First-principles data

Formula, Space group, Method, V/N [Å^3/atom], experiment
hcp lanthanum metal, -, WC, 35, La (Fm-3m): volume = 37.03 Å³/atom (diffraction)
ordered GaTe0.75S0.25, Cm, MACE-MPA-0+D3(BJ) (machine-learned potential), 27, -
ScInO3, R3c, DFT-PBE, 13, -
ordered Cd0.5Zn0.5S0.5Se0.5, P3m1, DFT-PBE, 25, -
ordered Cd0.2Zn0.8Te, Cm, PET-OMat-S (machine-learned potential), 31, -
B1 zirconium mononitride, -, DFT-PBEsol, 12, volume = 11.99 Å³/atom (diffraction)
gallium(III) antimonide-I, -, DFT (LDA), 28, -
Tl3AlGa2Se5Te, Cm, PBE+D4, 28, -